First-principles data

Q: What does DFT-PBEsol give for trigonal LaMg<sub>2</sub>Ge<sub>2</sub> in P-3m1, No. 164 (in the unit cell of LaAl<sub>2</sub>Ge<sub>2</sub>)?
A: The avg. NN distance r<sub>NN</sub> is 2.697 Å and the Mg-site bond length averaged over the 4 nearest neighbours is 2.646 Å.

Q: What does DFT (LDA) give for BN in P-6m2?
A: The volume per atom is 8 A^3/atom.
Experimentally, BN (F-43m) has a volume of 5.91 Å³/atom (diffraction).

Q: What does SevenNet-l3i5 (machine-learned potential) give for rhombohedral ordered Sn<sub>0.5</sub>Ge<sub>0.4</sub>Si<sub>0.1</sub> in R3m, No. 160?
A: The ΔH<sub>f</sub> is 0.1 eV atom⁻¹.

Task: estimate the PET-MAD-S 1.6+D3(BJ) (machine-learned potential) result for trigonal ordered In<sub>0.5</sub>Ga<sub>0.5</sub>S<sub>0.75</sub>Se<sub>0.25</sub> in P3m1, No. 156.
Answer: elastic tensor component C<sub>44</sub> 9.76 GPa and Poisson's ratio (Hill) 0.267

Task: estimate the DFT-PBEsol result for an isolated sheet of Cr<sub>3</sub>CoS<sub>4</sub>Br<sub>4</sub> (uniaxial Δa/a<sub>0</sub> = +2.4% at fixed transverse dimensions, with a the shortest lattice vector).
Answer: work function Φ 5.8 eV

Task: estimate the DFT-PBEsol result for orthorhombic Al<sub>2</sub>B<sub>2</sub>N<sub>3</sub>Sb in Amm2, No. 38 (under an applied pressure of 4 GPa).
Answer: DOS within ~0.2 eV of E<sub>F</sub> 0.162 states/eV per atom

Q: What does PET-OMat-S (machine-learned potential) give for tetragonal AgInSi in I4mm, No. 107?
A: The ΔH<sub>f</sub> is 0.3 eV atom⁻¹.

Q: What does MS2 give for monoclinic Ga<sub>2</sub>AlSbAs<sub>2</sub> in Cm, No. 8?
A: The CBM effective mass is 0.07 m₀.

Task: estimate the GFN1-xTB (tight binding) result for orthorhombic ordered Ge<sub>0.125</sub>Si<sub>0.875</sub> in Pmm2, No. 25 (under an applied pressure of 4 GPa).
Answer: lowest optical phonon frequency at Γ (imaginary shown as negative) 84.37 1/cm

Q: What does DFT-PBE give for cubic ordered GaAs<sub>0.25</sub>P<sub>0.75</sub> in P-43m, No. 215?
A: The lowest optical phonon frequency at Γ (imaginary shown as negative) is 90.40 1/cm and the birefringence n<sub>∥</sub> − n<sub>⊥</sub> relative to the optic axis is 0.000.

Task: estimate the DFT-PBE result for GeSn5N8 in I-4.
Answer: calculated band gap E<sub>g</sub> 0.2 eV

Task: estimate the DFT-PBEsol result for zinc-blende boron phosphide in F-43m, No. 216 (remark: without LO-TO splitting).
Answer: maximum zone-center phonon frequency (no LO-TO splitting) 811 1/cm
In experiments on it, the highest zone-centre phonon is 794 cm⁻¹ (zinc blende, 300 K, Raman scattering).

Task: estimate the DFT-PBEsol result for trigonal Sn<sub>2</sub>GeSeTe<sub>2</sub> in P-3m1, No. 164 (under biaxial strain of -0.8% in the (0001) plane).
Answer: strain perpendicular to the (0001) plane 0.862 %

Q: What does GFN1-xTB (tight binding) give for hexagonal ScB<sub>5</sub>P<sub>6</sub> in P-62m, No. 189 (under an applied pressure of 2 GPa)?
A: The volume per atom is 15 A^3/atom.

Task: estimate the DFT (LDA) result for rhombohedral Ga<sub>5</sub>B<sub>2</sub>N<sub>7</sub> in R3m, No. 160.
Answer: CBM effective mass 0.27 m₀

Q: What does DFT-PBE give for cubic tungsten trioxide in Pm-3m, No. 221?
A: The mass density is 6.892 g/cm³, the avg. NN distance r<sub>NN</sub> is 1.911 Å, the a is 3.823 Å and the minimum W–neighbor distance d<sub>min</sub> is 1.911 Å.
Measurements on it find a = 3.772 Å (powder). Measurements on WO3 (monoclinic, P21/c) find a density of 7.2 g/cm³.